Calculated properties

hybrid DFT (HSE06) run on Pt5Zn3 in Cmmm finished: calculated bandgap = 0.0 eV
MACE-MPA-0 (machine-learned potential) run on CaCdO2 in P4/mmm finished: B_0 = 105 GPa
DFT (r2SCAN) run on pyrite LiO2 finished: volume = 9 Å³/atom; vs experimental value: LiO2 (Fm-3m): volume = 8.59 Å³/atom (diffraction)
DFT (r2SCAN) run on C6Mo2NbSi3 in #156 finished: unit-cell edge length a = 3.138 Å, c = 16.57 Å, D_calc = 5.186 g/cc, average nearest-neighbor distance ⟨d_NN⟩ = 1.944 Å
PET-OMat-S (machine-learned potential) run on AuCu4In3 in #156 finished: enthalpy of formation = 0.2 eV per atom
DFT-PBEsol run on Al4MgPt5 in #123 finished: volume = 15 Å³/atom
rVV10 run on C6H6BrNO in #4 finished: enthalpy of formation = -0.2 eV per atom
sX-LDA run on CaO2V in #12 finished: net magnetic moment μ = 0.0 μ_B/atom
DFT (r2SCAN) run on LaMgPd in #189 finished: unit-cell edge length a = 7.750 Å, c = 4.152 Å, D_calc = 6.220 g/cc, average nearest-neighbor distance ⟨d_NN⟩ = 2.939 Å; vs experimental value: a = 7.736 Å (ZrNiAl type)
DFT (LDA) run on CoNi2Si3 in #123 finished: DOS within ~0.2 eV of E_F = 0.434 states/eV per atom
evGW@r²SCAN run on Ba2O9SnSrZr2 in #164 finished: calculated minimum direct band gap = 6.510 eV
hybrid DFT (HSE06) run on MnTa4 in #87 finished: enthalpy of formation = 0.2 eV per atom
GFN1-xTB (tight binding) run on C6Si5Ta in #115 finished: B_0 = 187 GPa
hybrid DFT (HSE06) run on Ti4Ru2NiAl9 in P4mm, +3% uniaxial strain along [001], other dimensions held finished: calculated bandgap = 0.0 eV
DFT-PBEsol run on CoCrMn2 in #225, (110)-plane biaxial strain: +2.4% (remark: doubtful) finished: D_calc = 7.954 g/cc, average nearest-neighbor distance ⟨d_NN⟩ = 2.431 Å, min. Mn–1NN distance = 2.429 Å, distance from Mn to its farthest first-shell neighbor = 2.502 Å, out-of-plane strain normal to (110) = -1.558 %
HLE17 run on GeI4Na2 in #139 finished: calculated minimum direct band gap = 1.373 eV